DFT results

At the r2SCAN+D3(BJ)-ATM level, Cs4BeAs2 in R-3m shows a formation energy of -0.57 eV/atom.
According to DD-r2SCANH, calcium nitride fluoride in R-3m has a computed band gap of 4.01 eV.
According to PBEsol, τ-MnAl in P4/mmm (+1% uniaxial strain along [100], other dimensions held) has a magnetic moment of 1.14 μB/atom.
At the PET-OMat-S+D3(BJ) (machine-learned potential) level, chalcopyrite zinc tin arsenide (uniaxial strain ε = -1.6% along [001]) shows an energy relative to the unstrained cell of 0.947 meV/atom and a uniaxial stress, positive in tension of -0.746 GPa.
At the r2SCAN level, AlAuCa in P-62m (same cell size and shape as CaCuAl) shows a resistivity from phonons at 300 K (in the basal plane) of 18.43 μΩ cm, a resistivity from phonons at 300 K (along c) of 17.70 μΩ cm, an electron-phonon coupling constant λ of 0.331 and an electrons' mean free path at 300 K of 9.147 nm.
At the MACE-MPA-0 (machine-learned potential) level, Hf4RhZn in P4/mmm shows a volume of 19.2 Å³/atom.
At the PBEsol level, CGeSi2 in Pmm2 (uniaxial strain ε = -0.75% along [010]) shows a density of 3.815 g/cm³ and a mean distance to the nearest neighbour of 2.069 Å.
At the r2SCAN level, O4SbV in C2 shows a mean electronic relative permittivity of 4.252 and a long-wavelength refractive index (mean over directions) of 2.062.
At the HSE06 level, MgScZr4 in Cmmm shows a volume of 23.7 Å³/atom.
At the SevenNet-0 (machine-learned potential) level, Cr7Ir in I4/mmm (remark: without LO-TO splitting) shows a highest zone-center phonon of 232 cm-1.
At the r2SCAN level, Pt3IrSi2 in P-4m2 shows a computed band gap of 0.00 eV.
According to HSE06+BSE, Br2H5N in Imm2 (under 4 GPa pressure) has a binding energy of the lowest direct exciton of 0.980 eV, an energy of the lowest bright exciton of 5.232 eV and a refractive index at 589 nm with excitons of 1.918.
According to PET-MAD-S 1.6 (machine-learned potential), Br5LiNa2Tl2 in C2/m has a bulk modulus of 20 GPa.
According to r2SCAN, Zr2NbC2N in P-3m1 has a resistivity times mean free path, ρλ (along c) of 27.08 10⁻¹⁶ Ω m².
As measured, YSb (Fm-3m) has a volume of 29.28 Å³/atom (diffraction). According to BLYP, yttrium antimonide in P6_3/mmc (remark: doubtful: it relaxed to a cell whose proportions differ from the given one's by over 8%) has a volume of 31.8 Å³/atom.
At the PBEsol level, Ti8NbVCo2 in I4/mmm shows a lattice constant a of 4.310 Å, a lattice constant c of 19.21 Å, a density of 6.001 g/cm³, a mean distance to the nearest neighbour of 2.634 Å, a shortest distance from Co to its first shell of neighbours of 2.569 Å and a longest distance from Co to its first shell of neighbours of 2.589 Å.
At the HSE06 level, Cd4MgSe5TeZn in Cm ((001) plane strained biaxially by -1%) shows a lattice constant a of 15.86 Å, a lattice constant b of 4.274 Å, a lattice constant c of 10.41 Å, a density of 5.184 g/cm³, a mean distance to the nearest neighbour of 2.584 Å and a shortest distance from Se to its first shell of neighbours of 2.489 Å.
According to vdW-DF3-opt2, Hf2N3Na in P-3m1 ((0001) plane strained biaxially by +1%) (remark: without LO-TO splitting) has a highest zone-center phonon of 623 cm-1.
According to HISS+SOC, N2RuTa in Pmm2 has a volume of 11.1 Å³/atom.
At the r2SCAN level, Si2Ta2TiZr in I4mm shows a volume of 17.4 Å³/atom.
According to PBEsol, LaNiGe2 in R-3m has a formation energy of -0.74 eV/atom.
According to GFN1-xTB (tight binding), C4Si3Ti in P3m1 (uniaxial [1-100] strain of +2.4%, laterally clamped) has a computed smallest direct gap of 0.913 eV.
At the PBEsol level, TaNbW3 in I4mm shows a density of states within about 0.2 eV of the Fermi level of 0.491 states/eV per atom, a shear modulus (Hill average) of 110.2 GPa, a Young's modulus (Hill average) of 290.9 GPa, an elastic constant C11 of 452.1 GPa, an elastic constant C12 of 173.2 GPa and an elastic constant C13 of 184.1 GPa.
According to PBEsol, AgLiMgSe3SiTe in P1 has a bulk modulus of 42 GPa.